DFT results

Q: What does DFT-r2SCAN give for Au2Cu2SnSb [No. 107] (+1% biaxial strain in the (001) plane) (remark: without LO-TO splitting)?
A: The maximum zone-center phonon frequency (no LO-TO splitting) is 175 1/cm.

Q: What does DFT (LDA) give for Ag4InGaO8 [No. 82] (remark: doubtful: it includes the strain energy of another functional's geometry)?
A: The heat of formation is -0.75 eV per atom.

Q: What does PET-OMAD-S (machine-learned potential) give for SrCd3C4N8 [R-3m]?
A: The Debye temperature ΘD from the average sound velocity is 321.8 K.

Q: What does DFT-r2SCAN give for HfTiZn [No. 129] (remark: without LO-TO splitting)?
A: The maximum zone-center phonon frequency (no LO-TO splitting) is 246 1/cm.

Task: estimate the MACE-MPA-0+D3(BJ) (machine-learned potential) result for inverse perovskite Sr3SnO (-0.8% uniaxial strain along [001]).
Answer: energy relative to the unstrained structure 0.460 meV per atom and tension-positive uniaxial stress -0.700 GPa

Task: estimate the PET-OMat-S (machine-learned potential) result for FeSb2 (iron diantimonide) [No. 140] (remark: without LO-TO splitting).
Answer: maximum zone-center phonon frequency (no LO-TO splitting) 150 1/cm
In experiments on FeSb2 (orthorhombic Pnnm), the highest zone-centre phonon is 269.1 cm⁻¹ (single crystal, 295 K, infrared reflectance).

Q: What does SevenNet-0 (machine-learned potential) give for Co2TiAl [No. 123]?
A: The volume is 12.3 Å3/atom.

Q: What does DFT (LDA) give for Cd4S2SeTe [I-4]?
A: The volume is 27.2 Å3/atom.

Q: What does DFT (LDA) give for HgO (mercury monoxide) [No. 59]?
A: The calculated Eg is 0.66 eV.
As measured, HgO (Pnma) has a band gap of 2.2 eV (at an unstated temperature).

Q: What does r²SCAN+D3(BJ)-ATM give for LiAgIn2S4 [No. 82]?
A: The volume is 23.4 Å3/atom.

Task: estimate the MACE-MPA-0 (machine-learned potential) result for Ti2TaWN4 [No. 139].
Answer: elastic constant C44 31.51 GPa, Voigt-Reuss-Hill Poisson ratio ν_VRH 0.383, polycrystalline P-wave velocity 6.059 km s⁻¹, transverse elastic wave velocity in the polycrystal 2.638 km s⁻¹ and Debye temperature ΘD from the average sound velocity 411.9 K

Q: What does optPBE-vdW give for Zr4AuCu [No. 65]?
A: The volume is 20.6 Å3/atom.

Q: What does DFT (LDA) give for Ag2HgGeS2Te2 [No. 5]?
A: The Voigt–Reuss–Hill shear modulus is 15.71 GPa, the modulus of elasticity (Hill average) is 42.75 GPa, the Voigt-Reuss-Hill Poisson ratio ν_VRH is 0.361, the polycrystalline P-wave velocity is 3.321 km s⁻¹, the transverse elastic wave velocity in the polycrystal is 1.551 km s⁻¹ and the Debye temperature ΘD from the average sound velocity is 176.2 K.

Task: estimate the SevenNet-l3i5 (machine-learned potential) result for MgTaPt2 [P4/mmm].
Answer: volume 16.8 Å3/atom

Task: estimate the r²SCAN+D3(BJ) result for MgCdTeS [No. 6].
Answer: volume 28.5 Å3/atom

Task: estimate the DFT-r2SCAN result for TaSi [No. 141].
Answer: calculated Eg 0.00 eV

Q: What does r²SCAN+D3(BJ)-ATM give for ZrHfAlC [P-3m1]?
A: The density of states within about 0.2 eV of the Fermi energy is 0.301 states/eV per atom.

Q: What does DFT-r2SCAN give for MnCuF6 [No. 148] (remark: not the ground state)?
A: The volume is 11.5 Å3/atom.

Q: What does DFT-HSE06 give for TlI [Fm-3m]?
A: The calculated Eg is 2.83 eV.
Measurements on TlI (Cmcm) find a band gap of 2.8 eV.

Task: estimate the SCAN result for Mg4Mn4SnSi2Ge [No. 107].
Answer: calculated Eg 0.00 eV

Task: estimate the DFT-HSE06 result for In2GaBSbP3 [No. 25] (remark: doubtful).
Answer: electron effective mass m* 0.14 m_0

Task: estimate the DFT-r2SCAN result for YbHgSn [No. 186] (-1% biaxial strain in the (0001) plane).
Answer: volume 25.4 Å3/atom

Task: estimate the r²SCAN+rVV10 result for Ba2SrMn2O8 [No. 166] (-1.5% biaxial strain in the (0001) plane).
Answer: volume 14.5 Å3/atom

Task: estimate the HSEsol result for GaAl3N4 [No. 38] (-1% biaxial strain in the (001) plane).
Answer: calculated Eg 4.25 eV
When Al0.75Ga0.25N (alloy, wurtzite, P63mc) is measured, the band gap is 5.25 eV (film, 300 K, deep-UV photoluminescence).

Task: estimate the DFT-PBEsol result for MgHgZn3S5 [No. 160].
Answer: lowest Γ-point phonon frequency excluding acoustic modes (imaginary reported as negative) 27.13 1/cm

Q: What does SG4 give for In2Ga3AlP6 [No. 115]?
A: The electron effective mass m* is 0.37 m_0.

Task: estimate the rMS-RPBEl result for SnPb3Se2Te2 [No. 42].
Answer: ΔH_mix relative to Pb2SeTe (Pmm2) and Sn2SeTe (Pmm2) 1.547 meV per atom

Q: What does DFT-r2SCAN give for low cristobalite (silicon(IV) oxide) (+1% uniaxial strain along [001])?
A: The volume is 14.5 Å3/atom.
When unstrained SiO2 (P41212) is measured, the volume is 14.36 Å³/atom (301 K, diffraction).

Task: estimate the DFT (LDA) result for Ta2Se [P4/nmm] (+3% biaxial strain in the (001) plane, other dimensions held).
Answer: density of states within about 0.2 eV of the Fermi energy 0.505 states/eV per atom, energy relative to the unstrained structure 36.28 meV per atom and direction-averaged in-plane stress σip (positive for tension) 10.71 GPa

Q: What does DFT-PBEsol give for Zr6AlC [R-3] (on the lattice of Zr6AlO)?
A: The bulk resistivity at room temperature is 109.6 uOhm cm.

Task: estimate the DFT-HSE06 result for MoPt [No. 51] (+1% uniaxial strain along [001], other dimensions held) (remark: without LO-TO splitting).
Answer: maximum zone-center phonon frequency (no LO-TO splitting) 223 1/cm

Task: estimate the DFT-PBEsol result for CsRb3Pb4Br12 [Pm].
Answer: heat of formation -1.40 eV per atom